[MS2] PtSnS4 (C2/m), 2D form, N = 3 layers: ionization energy = 6.27 eV
[DFT (PBE)] ordered AlP0.5As0.5(11-20) surface (R3m), film 6.0 angstroms in thickness: ionization energy = 5.44 eV
[DFT (PBE)] Ag2LiGe, thin (110)-oriented layer, approximately 9 Å thick, with Pd on the outermost Ag sites: mean distance to the nearest neighbour = 2.622 Å, height between the outermost atoms = 6.923 Å, distance from a replaced site to the nearest atom of the rest of the film = 2.529 Å
[r2SCAN meta-GGA] Ti2VHfSi8 (Cm): calculated band gap = 0.00 eV
[PET-OMAD-S (machine-learned potential)] ordered Sn0.5Si0.5 (I-4m2): energy of mixing from Sn and Si in the I41/amd structure = 193.1 meV/atom
[DFT (PBEsol)] calcium bromide chloride (CaBrCl) (P2/m) (remark: doubtful: the cells may differ in a second way, such as a distortion that only some of them made, so their differences needn't come from the stated change): mean electronic relative permittivity = 3.064
[DFT-LDA] C15 Fe2Zr (Fd-3m): density of states within about 0.4 eV of the Fermi level = 1.151 states/eV per atom, spin polarisation near the Fermi level = -16.52 %, largest spin moment on one atom = 1.483 μB; vs experiment: ordered moment = 2.11 μB (for Fe, leaving out a diffuse negative magnetisation, at 4.2 K, by polarised neutron diffraction, on a single crystal)
[DFT-LDA] PtZrSi (F-43m): calculated band gap = 1.34 eV
[DFT-LDA] nickel (Ni) (Fm-3m), (110) surface plane, film 11.0 angstroms in thickness: density of states within about 0.2 eV of the Fermi level = 1.893 states/eV per atom, spin polarisation near the Fermi level = -80.03 %, largest spin moment on one atom = 0.722 μB
[vdW-DF-cx] γ-zinc chloride, 2D form, N = 3 layers: cleavage energy = 0.26 J/m2
[DFT (PBE)] wurtzite SiGe (P63mc), (10-10) surface, 13.6 Å film, hydrogen-capped: electron affinity = 3.63 eV
[DFT (PBE)] Al6NbHf(010) surface (C2/m), film 7.8 angstroms in thickness: surface energy = 1.87 J/m2
[DFT (PBEsol)] Mo3W4(110) surface (I4/mmm), film 4.4 angstroms in thickness: work function = 4.56 eV
[r2SCAN meta-GGA] PdTiSi2(100) surface (Pmn21), film 7.8 angstroms in thickness: work function = 4.46 eV
[DFT-LDA] AlAgAu(11-20) surface (R3m), film 4.4 angstroms in thickness: density of states within about 0.2 eV of the Fermi level = 0.511 states/eV per atom
[DFT (PBE)] CuPt-ordered GaP0.5As0.5(11-20) surface, film 9.8 angstroms in thickness: calculated band gap = 0.95 eV; vs experiment: bulk GaP0.5As0.5 (alloy, F-43m): band gap = 2.0 eV (300 K)